DFT results

FeTaO4 (space group #12) by r²SCAN+U => calculated electronic band gap 2.83 eV
BeGeN2 (space group #33) by DFT-HSE06 => calculated electronic band gap 5.10 eV [expt.: BeGeN2 (Pmc21): band gap 4.9 eV (powder, diffuse reflectance)]
NaB2AsO6 (space group #1) by DFT-r2SCAN => ΔE_f -2.08 eV per atom
GdAg2 (space group #139) by DFT-PBE => density ρ 9.23 g cm⁻³, energy relative to competing phases -39 meV atom⁻¹, cohesive energy of the solid 3.21 eV per atom, density of states at the Fermi level 0.51 per eV per atom
NaLuSe2 (space group #166) by DFT-r2SCAN => ΔE_f -1.94 eV per atom
zincblende ZnS (space group #216) by DFT-HSE06 => calculated electronic band gap 3.38 eV [expt.: band gap 3.6 eV (sphalerite)]
SrAgO2 (space group #12) by DFT-r2SCAN => calculated electronic band gap 0.57 eV
Li4GeSe4 (space group #215) by HSEsol => calculated smallest valence-to-conduction band separation at the same k-point 1.36 eV, density ρ 3.73 g cm⁻³, energy relative to competing phases 166 meV atom⁻¹